Task: estimate the HSEsol result for Si3Ge2Sn (P3m1).
Answer: theoretical max. energy gap near E_F 0.615 eV and theoretical highest occupied to lowest unoccupied eigenvalue gap 0.615 eV

Task: estimate the DFT (r2SCAN) result for neutral tin on the magnesium site (Sn_Mg) in SnMg4SiO8 (F-43m) (cell size N_atoms = 28).
Answer: theoretical max. energy gap near E_F 1.849 eV and theoretical highest occupied to lowest unoccupied eigenvalue gap 1.032 eV

Q: What does PBE0@PBE give for AlGa5N6 (Cm)?
A: The theoretical max. energy gap near E_F is 4.259 eV and the theoretical highest occupied to lowest unoccupied eigenvalue gap is 4.259 eV.

Q: What does DFT (LDA) give for an indium atom occupying a magnesium lattice site (In_Mg) in ZnMg2O3 (P-3m1) (1 in every 8 substituted)?
A: The theoretical max. energy gap near E_F is 2.187 eV and the theoretical highest occupied to lowest unoccupied eigenvalue gap is 0.000 eV.

Q: What does r2SCAN+D3(BJ) give for GaAl2In2Y3N8 (Cm)?
A: The theoretical max. energy gap near E_F is 1.691 eV and the theoretical highest occupied to lowest unoccupied eigenvalue gap is 1.691 eV.

In the lab, La2O3 (P-3m1) shows a band gap of 5.4 eV.
Task: estimate the HSE06@PBE result for A-La2O3.
Answer: theoretical max. energy gap near E_F 5.598 eV and theoretical highest occupied to lowest unoccupied eigenvalue gap 5.598 eV

Q: What does DFT (PBE) give for N substituting for O (site 3 of 3) in GeSn3O8 (Immm) (1 in 16)?
A: The theoretical max. energy gap near E_F is 0.719 eV and the theoretical highest occupied to lowest unoccupied eigenvalue gap is 0.719 eV.

Task: estimate the DFT (PBE) result for neutral indium on the gallium site (In_Ga) in Al2GaInO6 (R3) (cell size N_atoms = 40).
Answer: theoretical max. energy gap near E_F 3.204 eV and theoretical highest occupied to lowest unoccupied eigenvalue gap 3.204 eV

Task: estimate the PBE0@PBE result for GeSiO4 (Cmmm).
Answer: theoretical max. energy gap near E_F 5.955 eV and theoretical highest occupied to lowest unoccupied eigenvalue gap 5.955 eV

Q: What does DFT (PBE) give for SnSiO4 (Cmmm) (under -1.5% of biaxial strain in the (010) plane ({110} on the underlying tetragonal axes))?
A: The theoretical max. energy gap near E_F is 2.544 eV and the theoretical highest occupied to lowest unoccupied eigenvalue gap is 2.544 eV.

Experimentally, undoped SnPbO3 (Fd-3m) has a band gap of 2.8 eV (powder, UV-vis diffuse reflectance).
Q: What does LAK give for a neutral vacancy on the lead sublattice (V_Pb) in cubic perovskite SnPbO3 (Pm-3m) (cell size N_atoms = 40)?
A: The theoretical max. energy gap near E_F is 2.408 eV and the theoretical highest occupied to lowest unoccupied eigenvalue gap is 0.000 eV.

Q: What does hybrid DFT (HSE06) give for neutral indium on the aluminum site (In_Al) in AlInCu2O4 (P2/m) (cell size N_atoms = 32)?
A: The theoretical max. energy gap near E_F is 2.413 eV and the theoretical highest occupied to lowest unoccupied eigenvalue gap is 2.413 eV.

Experiment gives Ag3SbS3 (R3c) an optical gap of 1.93 eV (pyrargite, single crystal, 300 K, absorption edge).
Q: What does DFT (r2SCAN) give for pyrargyrite (Ag3SbS3) (R3c)?
A: The theoretical max. energy gap near E_F is 1.131 eV and the theoretical highest occupied to lowest unoccupied eigenvalue gap is 1.131 eV.

Q: What does DFT (PBEsol) give for neutral aluminum on the gallium site (Al_Ga) in AlGaSb2 (P-4m2) (cell size N_atoms = 32)?
A: The theoretical max. energy gap near E_F is 0.677 eV and the theoretical highest occupied to lowest unoccupied eigenvalue gap is 0.677 eV.

Task: estimate the DFT (LDA) result for SnZrS4 (Imma).
Answer: theoretical max. energy gap near E_F 0.227 eV and theoretical highest occupied to lowest unoccupied eigenvalue gap 0.227 eV

In the lab, MoSSe (P3m1) shows an optical gap of 1.68 eV (film, 1 layer, photoluminescence).
Task: estimate the HSE03 result for MoSSe (P6_3mc).
Answer: theoretical max. energy gap near E_F 1.032 eV and theoretical highest occupied to lowest unoccupied eigenvalue gap 1.032 eV

Q: What does HSEsol give for AlGaAg2O4 (P-3m1)?
A: The theoretical max. energy gap near E_F is 2.293 eV and the theoretical highest occupied to lowest unoccupied eigenvalue gap is 2.293 eV.

Task: estimate the mBJ result for alpha-AlLiO2 (R-3m) (biaxially strained by -0.75% in the (0001) plane ({111} in cubic notation)).
Answer: theoretical max. energy gap near E_F 8.479 eV and theoretical highest occupied to lowest unoccupied eigenvalue gap 8.479 eV

Task: estimate the DFT (PBE) result for Al2In2PAs3 (R3m).
Answer: theoretical max. energy gap near E_F 0.918 eV and theoretical highest occupied to lowest unoccupied eigenvalue gap 0.918 eV

Experiment gives Mg0.5Zn0.5O (alloy) a band gap of 4.5 eV (film).
Q: What does HSE06@PBE give for a neutral native oxygen interstitial (O_i) in ZnMgO2 (P-4m2) (cell size N_atoms = 32)?
A: The theoretical max. energy gap near E_F is 3.551 eV and the theoretical highest occupied to lowest unoccupied eigenvalue gap is 3.551 eV.

In experiments on undoped NbNaO3 (Pbcm), the band gap is 3.4 eV (approximate typical value).
Task: estimate the HSE06+D3(BJ) result for a phosphorus atom occupying an oxygen lattice site (P_O) in NbNaO3 (R3c) (1 in every 18 substituted).
Answer: theoretical max. energy gap near E_F 0.801 eV and theoretical highest occupied to lowest unoccupied eigenvalue gap 0.000 eV

Experiment gives SbSI (Pnma) a band gap of 1.89 eV (paraelectric orthorhombic Pnma, single crystal, 300 K, optical absorption spectroscopy).
Q: What does HSE06@PBE give for paraelectric SbSI (Pnma)?
A: The theoretical max. energy gap near E_F is 2.302 eV and the theoretical highest occupied to lowest unoccupied eigenvalue gap is 2.302 eV.

Q: What does r2SCAN+D4 give for a neutral Se vacancy in Zn4SeS3 (P-43m) (32-atom cell)?
A: The theoretical max. energy gap near E_F is 2.522 eV and the theoretical highest occupied to lowest unoccupied eigenvalue gap is 2.522 eV.

Task: estimate the rev-vdW-DF2 result for a neutral Se vacancy (site 6 of 7) in W2Mo2Se7Te (Pm) (24-atom cell).
Answer: theoretical max. energy gap near E_F 0.539 eV and theoretical highest occupied to lowest unoccupied eigenvalue gap 0.539 eV